{"compound": "tetragonal lanthanum cobalt oxyphosphide", "space_group": "P4/nmm, #129", "method": "HSE12s", "net magnetization [μB per atom]": 0.17, "measured": "saturation moment per atom = 0.075 μB (1111-type tetragonal, powder, 5 K, SQUID dc magnetization)"}
{"compound": "monoclinic Pt₂Ni₅", "space_group": "C2/m, #12", "system": "(001) surface plane, 5.7 Å thick film", "method": "r2SCAN meta-GGA", "net magnetization [μB per atom]": 0.76}
{"compound": "La3NdTe4Cl4", "space_group": "I4mm", "method": "GGA-PBEsol", "net magnetization [μB per atom]": 0.25}
{"compound": "cubic CmAs", "space_group": "Fm-3m, #225", "system": "(001) surface plane, 8.7 Å thick film", "method": "DFT-LDA", "net magnetization [μB per atom]": 3.49}